Computed values

r2SCAN+rVV10 gives Zn2OSe (I-42d) a volume of 16.2 Å³/atom.

r2SCAN+rVV10 gives triclinic MgMoF8 (P-1) a volume of 12.4 Å³/atom.

DFT (r2SCAN) predicts that triclinic SrAgNbO4 (P1) has a volume of 14.6 Å³/atom.

r2SCAN+U+rVV10 gives tetragonal CoO(CO2)F (P4/nmm) a volume of 12.0 Å³/atom.

DFT (r2SCAN) predicts that monoclinic ZrMn3Si8B48 (Pm) has a volume of 9.4 Å³/atom.

r2SCAN+rVV10 gives monoclinic BiP2O6F (P21) a volume of 14.3 Å³/atom.

DFT (r2SCAN) gives orthorhombic Be2B2O5 (Cmc21) a volume of 7.2 Å³/atom.

r2SCAN+rVV10 predicts that trigonal In2GeSe2 (P-3m1) has a volume of 28.1 Å³/atom.

hybrid DFT (HSE06) predicts that trigonal Li2NbN2F (P-3m1) has a volume of 9.8 Å³/atom.

DFT (r2SCAN) gives B20 CoSi a volume of 10.5 Å³/atom.

r2SCAN+rVV10 predicts that BiSc2AlTe5 (Pm) has a volume of 31.3 Å³/atom.

DFT (r2SCAN) predicts that β-AlF3 has a volume of 12.2 Å³/atom. In the lab, it shows a volume of 12.36 Å³/atom (diffraction).

DFT (r2SCAN) predicts that tetragonal ordered LaErMgIn0.5Al0.5 (P4mm) has a volume of 27.4 Å³/atom.

DFT (r2SCAN) predicts that cubic Ti4Mn (P213) has a volume of 16.7 Å³/atom.

DFT (r2SCAN) gives cubic SrMo2O7 (Pa-3) a volume of 24.9 Å³/atom.

DFT (r2SCAN) predicts that tetragonal Ni2Pd4Ag (I4/mmm) has a volume of 14.1 Å³/atom.

r2SCAN+rVV10 gives trigonal Mg5CrAs4 (P-3m1) a volume of 20.6 Å³/atom.

DFT (r2SCAN) predicts that triclinic AgGaSiO5 (P1) has a volume of 13.4 Å³/atom.

DFT (r2SCAN) predicts that orthorhombic BaMoAgP3 (C2221) has a volume of 24.4 Å³/atom.

r2SCAN+U gives tetragonal CaCuO2 (I41/amd) a volume of 12.1 Å³/atom.

r2SCANh gives hexagonal Dy3CuSiS7 (P63) a volume of 19.9 Å³/atom.

r2SCAN+rVV10 predicts that monoclinic Zn3HfPN5 (P21/c) has a volume of 11.2 Å³/atom.

DFT (r2SCAN) predicts that Cr3Co7Ga6 (P-4m2) has a volume of 11.8 Å³/atom.

DFT (r2SCAN) predicts that tetragonal Ti3CrC (P4/mmm) has a volume of 13.7 Å³/atom.

r2SCAN+rVV10 gives Ca5GeP2 (C2/c) a volume of 26.2 Å³/atom.

r2SCAN+rVV10 gives orthorhombic CuTaF8 (Immm) a volume of 12.8 Å³/atom.

DFT (PBEsol) predicts that monoclinic YTh3Cr8Al6C6 (Cm) has a volume of 14.0 Å³/atom.

r2SCAN+rVV10 gives monoclinic LiAgAl2Te4 (Pc) a volume of 29.9 Å³/atom.

DFT (r2SCAN) gives Cu2Be2O5 (P1) a volume of 9.3 Å³/atom.

r2SCAN+rVV10 predicts that monoclinic FeGa3O6 (C2/c) has a volume of 10.6 Å³/atom.

r2SCAN+rVV10 predicts that triclinic YBiCoS5 (P-1) (nonmagnetic calculation) has a volume of 20.8 Å³/atom.

r2SCAN+rVV10 gives triclinic Rh2GeS5 (P-1) a volume of 18.0 Å³/atom.